Computed values

* In3PAsSb (space group Imm2), (100) surface, 8.9 Å film: SCAN calculated band gap 0.8 eV
* monoclinic BiSb5Se3Te6 (space group Cm), atomically thin sheet, layer count 2: r2SCAN+rVV10 calculated band gap 0.6 eV
* Hf4CN (space group Cmmm), (010) surface, 7.6 Å film: GGA-PBEsol calculated band gap 0.0 eV
* hexagonal MoSeTe (space group P6_3mc), atomically thin sheet, layer count 3: HSE06@PBE (remark: doubtful: the step to a band edge, which was taken from another method's bands, may not hold here) calculated band gap 0.6 eV
* orthorhombic GeO4Si (space group Cmmm), (010) surface plane, 15.3 Å thick: HSE06@PBE calculated band gap 4.0 eV
* w-BN (space group P63mc), (11-20) surface, 6.4 Å film: GGA-PBE calculated band gap 3.6 eV; vs experiment: bulk BN (hexagonal (h-BN), P63/mmc): band gap = 5.8 eV (reflection)
* CaF2-type NiSi2, (111) surface plane, 15.7 Å thick: DFT-LDA calculated band gap 0.0 eV
* h-BN-type MgO, (11-20) surface plane, 7.0 Å thick: HSE06@PBE calculated band gap 4.6 eV; vs experiment: bulk MgO (Fm-3m): band gap = 7.8 eV
* MgZnGeSiN4 (space group P1): r2SCAN meta-GGA calculated band gap 3.5 eV
* trigonal AsGa3P2 (space group P3m1), (11-20) surface plane, 3.9 Å thick: DFT-LDA calculated band gap 1.7 eV
* As (space group Cmce), sheet, 5 layers: GGA-PBE calculated band gap 0.0 eV; vs experiment: bulk As (orthorhombic, Cmce): band gap = 0.3 eV (approximate, electrical gap, conductivity vs temperature)
* wurtzite ZnS (space group P63mc): PBE0@PBE calculated band gap 4.0 eV; vs experiment: band gap = 3.91 eV (2H, 2 K, gap at Gamma)
* Al4PAs3 (space group Pmm2): GW (G₀W₀@PBEsol) calculated band gap 1.9 eV
* intermetallic Ni3Fe, (111)-cut slab, thickness ≈ 8 Å: AM05 calculated band gap 0.0 eV
* TiS (space group P-6m2), (11-20) surface, 9.8 Å film: optB88-vdW calculated band gap 0.0 eV
* zinc blende TeZn, (110) surface plane, 6.6 Å thick: GGA-PBEsol calculated band gap 1.6 eV; vs experiment: bulk TeZn (F-43m): band gap = 2.26 eV
* rhombohedral ScGa2AlO6 (scandium gallium aluminum oxide) (space group R3): GGA-PBEsol calculated band gap 3.7 eV
* rhombohedral B3InP2Sb2 (space group R3m): HSE03 calculated band gap 0.5 eV
* cubic Mg3ZnO4 (magnesium zinc oxide) (space group Pm-3m): PBE0@PBE calculated band gap 4.7 eV
* Sc2InN3, (001) film, about 10 Å thick ({110} on the underlying cubic axes), with Y for the outermost Sc: HSE06 hybrid DFT calculated band gap 1.3 eV
* tetragonal O3PbTi (space group P4mm): LAK calculated band gap 2.5 eV
* orthorhombic Ge2Si2VW (space group Cmmm), (010) surface plane, 16.1 Å thick: GGA-PBEsol calculated band gap 0.0 eV
* zinc blende OZn: revPBE calculated band gap 0.7 eV; vs experiment: band gap = 3.27 eV (zinc blende)
* α-quartz O2Si (space group P3_221), (0001) surface plane, 9.1 Å thick: HSEsol calculated band gap 5.3 eV; vs experiment: bulk O2Si (quartz, P3121): band gap = 9.0 eV (approximate)
* monoclinic intermetallic Ru2Rh (space group C2/c), (001) surface plane, 8.5 Å thick: DFT-LDA calculated band gap 0.0 eV
* WTiO4 (space group I-4m2), (100) surface, 7.9 Å film: GGA-PBEsol calculated band gap 0.0 eV
* orthorhombic Ge2HfO8Sn (space group C222): HSE06@PBE calculated band gap 3.5 eV
* HfZrO4 (hafnium zirconium oxide), (010)-cut slab, around 10 Å in thickness, indices relative to the ordered structure's axes, outermost O exchanged for Se: HSE06@PBE calculated band gap 3.1 eV
* rock salt ClNa, (001) surface plane, 11.2 Å thick: GGA-PBEsol calculated band gap 5.0 eV; vs experiment: bulk ClNa (Fm-3m): band gap = 9.0 eV
* monoclinic AlB5N6 (space group Cm), atomically thin sheet, 1 layer thick: HSE06@PBE calculated band gap 4.7 eV
* tetragonal Al4NbRu8TaTi2 (space group I4/mmm): SCAN calculated band gap 0.0 eV
* monoclinic ScAlO3 (scandium aluminum oxide) (space group C2/m), (100) surface plane, 12.3 Å thick: GGA-PBEsol calculated band gap 4.2 eV